{"formula": "InAl2Sb3", "sg": "Cc", "case": "Zn-on-In substitution (Zn(In)), 1-in-6 replacement", "xc": "HSE", "calculated maximum gap around the Fermi energy [eV]": 1.526, "calculated ε(lowest unoccupied) − ε(highest occupied) [eV]": 0.000}
{"formula": "KN2O2SF5", "sg": "P21/m", "case": "Cl-on-S substitution (Cl(S)), 1-in-4 replacement", "xc": "DD-r2SCANH", "calculated maximum gap around the Fermi energy [eV]": 5.234, "calculated ε(lowest unoccupied) − ε(highest occupied) [eV]": 5.234, "total spin moment ms of the cell [μB]": 1, "largest local magnetic moment (spin contribution) [μB]": 0.486}
{"formula": "ordered Ga0.5Al0.5Te0.5S0.5", "sg": "P3m1", "case": "Sb-on-Te substitution (Sb(Te)), 1-in-9 replacement", "xc": "HSE06+D3(BJ)", "remark": "doubtful: the k-mesh, or the interpolation on it, may be too coarse", "calculated maximum gap around the Fermi energy [eV]": 0.749, "total spin moment ms of the cell [μB]": 1, "largest local magnetic moment (spin contribution) [μB]": 0.220}
{"formula": "MgSnZn2O4", "sg": "Cm", "case": "neutral Zn vacancy (site 1 of 2), 32-atom cell", "xc": "DFT-LDA", "calculated maximum gap around the Fermi energy [eV]": 0.514, "calculated ε(lowest unoccupied) − ε(highest occupied) [eV]": 0.514}
{"formula": "minium (Pb3O4)", "xc": "DD-RSH-CAM", "calculated maximum gap around the Fermi energy [eV]": 2.794, "calculated ε(lowest unoccupied) − ε(highest occupied) [eV]": 2.794, "measured": "band gap 2.25 eV (red lead)"}
{"formula": "InSnI3", "sg": "R-3", "case": "neutral Sn-site vacancy (V(Sn)), calculated in a cell of 30 atoms", "xc": "DD-r2SCANH", "remark": "doubtful", "calculated maximum gap around the Fermi energy [eV]": 1.506}
{"formula": "TiO2-II", "sg": "Pbcn", "xc": "RS-DDH", "calculated maximum gap around the Fermi energy [eV]": 4.158, "calculated ε(lowest unoccupied) − ε(highest occupied) [eV]": 4.158, "measured": "TiO2 (Pbcn): band gap 3.18 eV (powder, nanostructure, valence-loss EELS and UV-VIS diffuse reflectance)"}
{"formula": "Sn2OF5", "sg": "C2/m", "case": "Cl-on-O substitution (Cl(O)), 1-in-4 replacement", "xc": "HSE", "calculated maximum gap around the Fermi energy [eV]": 2.785, "calculated ε(lowest unoccupied) − ε(highest occupied) [eV]": 0.000}
{"formula": "cubic GaN", "case": "Li-on-Ga substitution (Li(Ga)), 1-in-16 replacement", "xc": "r²SCAN", "calculated maximum gap around the Fermi energy [eV]": 1.997, "calculated ε(lowest unoccupied) − ε(highest occupied) [eV]": 0.000, "measured": "undoped GaN (zincblende, F-43m): band gap 3.3 eV (low temperature)"}
{"formula": "Pb6S2SeTe3", "sg": "C2/m", "xc": "r²SCAN", "calculated maximum gap around the Fermi energy [eV]": 0.881, "calculated ε(lowest unoccupied) − ε(highest occupied) [eV]": 0.881}
{"formula": "ordered In0.25Al0.75As0.75Sb0.25", "sg": "Amm2", "xc": "HSE", "calculated maximum gap around the Fermi energy [eV]": 1.267, "calculated ε(lowest unoccupied) − ε(highest occupied) [eV]": 1.267}
{"formula": "MgCd2Zn2O5", "sg": "I-4m2", "case": "Cu substituting for Zn, 1 in 10", "xc": "DD-RSH-CAM", "calculated maximum gap around the Fermi energy [eV]": 3.041, "calculated ε(lowest unoccupied) − ε(highest occupied) [eV]": 3.041, "total spin moment ms of the cell [μB]": 1, "largest local magnetic moment (spin contribution) [μB]": 0.906}
{"formula": "TiGeN2O", "sg": "Cc", "xc": "GGA-PBEsol", "calculated maximum gap around the Fermi energy [eV]": 2.595, "calculated ε(lowest unoccupied) − ε(highest occupied) [eV]": 2.595}
{"formula": "InGa3P3As", "sg": "Cm", "case": "S substituting for P (site 2 of 4), 1 in 12", "xc": "GGA-PBEsol", "remark": "doubtful: it relaxed to a cell whose proportions differ from the given one's by over 8%", "calculated maximum gap around the Fermi energy [eV]": 0.847, "calculated ε(lowest unoccupied) − ε(highest occupied) [eV]": 0.000}
{"formula": "TaPO5", "sg": "P4/nmm", "case": "neutral Ta vacancy, 28-atom cell", "xc": "DD-RSH-CAM", "remark": "doubtful: the k-mesh, or the interpolation on it, may be too coarse", "calculated maximum gap around the Fermi energy [eV]": 1.145, "calculated ε(lowest unoccupied) − ε(highest occupied) [eV]": 0.914}
{"formula": "BaTiSe3", "sg": "P3m1", "xc": "r2SCANh", "calculated maximum gap around the Fermi energy [eV]": 1.174, "calculated ε(lowest unoccupied) − ε(highest occupied) [eV]": 1.174, "measured": "BaTiSe3 (P31c): band gap 0.2 eV (lowest absorption edge in polarised infrared transmission)"}
{"formula": "Rb2CuAuCl6", "sg": "I4/mmm", "case": "neutral Rb-site vacancy (V(Rb)), calculated in a cell of 40 atoms", "xc": "HSE", "remark": "doubtful", "calculated maximum gap around the Fermi energy [eV]": 0.977, "calculated ε(lowest unoccupied) − ε(highest occupied) [eV]": 0.000}
{"formula": "InGa6Sb7", "sg": "P1", "case": "neutral In-on-Ga antisite (In(Ga)) (site 1 of 6), calculated in a cell of 28 atoms", "xc": "HSE", "calculated maximum gap around the Fermi energy [eV]": 0.764, "calculated ε(lowest unoccupied) − ε(highest occupied) [eV]": 0.764}
{"formula": "Cu3Ga3Se2Te4", "sg": "Cc", "xc": "HSE", "calculated maximum gap around the Fermi energy [eV]": 1.084, "calculated ε(lowest unoccupied) − ε(highest occupied) [eV]": 1.084}
{"formula": "Sc4H11F", "sg": "Cm", "case": "neutral interstitial O (O(i)), calculated in a cell of 32 atoms", "xc": "r2SCANh", "calculated maximum gap around the Fermi energy [eV]": 1.138, "calculated ε(lowest unoccupied) − ε(highest occupied) [eV]": 1.138}
{"formula": "MgCN2", "sg": "R-3m", "case": "Er substituting for Mg, 1 in 16", "xc": "HSE06+SOC", "remark": "doubtful", "calculated maximum gap around the Fermi energy [eV]": 1.447, "total spin moment ms of the cell [μB]": 1.7, "largest local magnetic moment (spin contribution) [μB]": 1.786, "largest magnitude of the atomic orbital moment μL [μB]": 1.822}
{"formula": "wurtz-stannite Cu2ZnSiS4", "case": "Re-on-Si substitution (Re(Si)), 1-in-4 replacement", "xc": "LC-ωPBE", "calculated maximum gap around the Fermi energy [eV]": 6.303, "calculated ε(lowest unoccupied) − ε(highest occupied) [eV]": 6.303, "total spin moment ms of the cell [μB]": 1, "largest local magnetic moment (spin contribution) [μB]": 0.618, "measured": "undoped Cu2ZnSiS4 (wurtz-stannite, Pmn21): band gap 2.97 eV (300 K, indirect)"}
{"formula": "InAl2N3", "sg": "R3", "case": "Sn substituting for Al (site 2 of 2), 1 in 8", "xc": "DFT-LDA", "calculated maximum gap around the Fermi energy [eV]": 1.298, "calculated ε(lowest unoccupied) − ε(highest occupied) [eV]": 0.000}
{"formula": "Mg3CdZn2O6", "sg": "P-4m2", "case": "Cu substituting for Mg (site 2 of 2), 1 in 12", "xc": "HSE", "calculated maximum gap around the Fermi energy [eV]": 2.529, "calculated ε(lowest unoccupied) − ε(highest occupied) [eV]": 2.529, "total spin moment ms of the cell [μB]": 1, "largest local magnetic moment (spin contribution) [μB]": 0.778}
{"formula": "MgCd3Zn2O6", "sg": "Pm", "case": "La-on-Mg substitution (La(Mg)), 1-in-4 replacement", "xc": "HSE", "calculated maximum gap around the Fermi energy [eV]": 1.558, "calculated ε(lowest unoccupied) − ε(highest occupied) [eV]": 0.000}
{"formula": "RbCaBrI2", "sg": "P21/m", "case": "Se-on-Br substitution (Se(Br)), 1-in-6 replacement", "xc": "HSE", "calculated maximum gap around the Fermi energy [eV]": 2.525, "calculated ε(lowest unoccupied) − ε(highest occupied) [eV]": 1.618, "total spin moment ms of the cell [μB]": 1}
{"formula": "CdI2", "case": "Hg-on-Cd substitution (Hg(Cd)) in a sheet, 1-in-12 replacement", "xc": "HSE03", "calculated maximum gap around the Fermi energy [eV]": 2.603, "calculated ε(lowest unoccupied) − ε(highest occupied) [eV]": 2.603}
{"formula": "YInAl4N6", "sg": "Cm", "case": "Sc-on-Al substitution (Sc(Al)) (site 1 of 2), 1-in-12 replacement", "xc": "HSE", "calculated maximum gap around the Fermi energy [eV]": 3.541, "calculated ε(lowest unoccupied) − ε(highest occupied) [eV]": 3.541}
{"formula": "ordered Cs1.5Na1.5As", "sg": "R-3m", "xc": "HSE", "calculated maximum gap around the Fermi energy [eV]": 0.770, "calculated ε(lowest unoccupied) − ε(highest occupied) [eV]": 0.770}
{"formula": "NaLaTl2I6", "sg": "R3", "xc": "HSE", "calculated maximum gap around the Fermi energy [eV]": 4.145, "calculated ε(lowest unoccupied) − ε(highest occupied) [eV]": 4.145}
{"formula": "RbO4Br", "sg": "Pnma", "case": "neutral interstitial H (H(i)), calculated in a cell of 48 atoms", "xc": "r2SCAN+rVV10", "remark": "doubtful", "calculated maximum gap around the Fermi energy [eV]": 2.015}
{"formula": "K2FeO6I", "sg": "Fm-3m", "case": "neutral Fe vacancy, 40-atom cell", "xc": "HSE", "remark": "not the ground state; doubtful", "calculated maximum gap around the Fermi energy [eV]": 1.133}